Simulation summary

Crystal	Space group	System	lab value	Method	Remark	Result
NbNaNCl	P-6m2	-	-	MACE-MPA-0 (machine-learned potential)	-	formation enthalpy -0.65 eV per atom
SnTiCaPbO6	F-43m	-	-	MACE-MPA-0 (machine-learned potential)	-	lowest zone-center optical phonon frequency (negative if imaginary) -191.6 1/cm
tin(IV) selenide	-	sheet, -1.2% biaxial strain in its plane	-	DFT-PBE	-	EA 5.20 eV
HfSi5N8	R-3m	-	-	DFT-r2SCAN	without LO-TO splitting	ω_max(Γ) 958 1/cm
BiAuMg	P4/nmm	-	-	PET-OMat-S (machine-learned potential)	without LO-TO splitting	ω_max(Γ) 185 1/cm
ScCsBr2Cl	P4/mmm	+1.5% biaxial strain in the (110) plane	-	PET-MAD-S 1.6 (machine-learned potential)	-	strain energy per atom 2.334 meV atom⁻¹; average in-plane normal stress (+ tensile, − compressive) 0.805 GPa
ScAl3N4	Cm	-	-	DFT-PBEsol	-	electron band mass 0.33 m_e
TiNi2AuZn2	P4mm	-0.8% biaxial strain in the (100) plane	-	DFT-PBE	doubtful	strain energy per atom 0.545 meV atom⁻¹
SnAl	P-6m2	-3% uniaxial strain along [0001]	-	DFT-r2SCAN	-	average DOS within approximately ±0.2 eV of the Fermi level 0.325 states/eV per atom; σ (uniaxial, tension positive) -4.345 GPa
Ga2AlP3	I-4m2	-	-	GW (G0W0@PBEsol)	-	calculated minimum direct band gap 2.424 eV
beta-silicon nitride	-	-2.4% uniaxial strain along [1-100]	unstrained Si3N4 (amorphous): band gap = 5.0 eV (approximate value)	HSE06@PBE	-	calculated bandgap 5.65 eV
3C-SiC	F-43m	-	smallest direct gap = 6.0 eV (cubic, 300 K)	GW (G0W0@PBE)	-	calculated minimum direct band gap 5.594 eV
TaHf	Cmmm	-	-	r²SCAN+SOC	-	electronic DOS g(E_F) 1.597 states/eV per atom; avg. Fermi velocity v_F 4.050 10⁵ m/s
WSiC2	P3m1	-	-	DFT-r2SCAN	doubtful: it includes the strain energy of another functional's geometry	formation enthalpy 0.19 eV per atom
AlB3N4	P-4m2	-1.5% biaxial strain in the (110) plane	-	PET-OMat-S (machine-learned potential)	-	strain energy per atom 6.725 meV atom⁻¹; average in-plane normal stress (+ tensile, − compressive) -10.41 GPa
Fe5HgO8	I-4m2	-	-	DFT-r2SCAN	-	largest single-site spin moment (m_max) 4.070 μB
WTaSe2Te2	P-6m2	-2% uniaxial strain along [1-100]	-	revTPSS	-	average DOS within approximately ±0.2 eV of the Fermi level 0.558 states/eV per atom
AlBNAs	R3m	-	-	DFT (LDA)	-	lowest zone-center optical phonon frequency (negative if imaginary) 156.3 1/cm
cadmium chromium sulfide thiospinel	-	-0.5% biaxial strain in the (001) plane	unstrained CdCr2S4 (Fd-3m): saturation moment per atom = 0.8286 μB (single crystal, 4.5 K, SQUID magnetometry at 1 T)	DFT-PBEsol	-	total magnetic moment per atom 0.86 μB/atom
Hf4MoN5	R-3m	-	-	MACE-MPA-0 (machine-learned potential)	-	lowest zone-center optical phonon frequency (negative if imaginary) 70.66 1/cm
PtTa4C4Sn	P3m1	at 4.5 GPa	-	DFT-PBEsol	-	volume change -2.392 %
thallous bromide	-	sheet	-	DFT-PBE	-	EA 2.43 eV
NbTaScLaO8	P2	-	-	DFT-PBEsol	-	calculated minimum direct band gap 3.643 eV
Sn2S3Te	P3m1	-	-	DFT (LDA)	doubtful: it includes the strain energy of another functional's geometry	formation enthalpy -0.17 eV per atom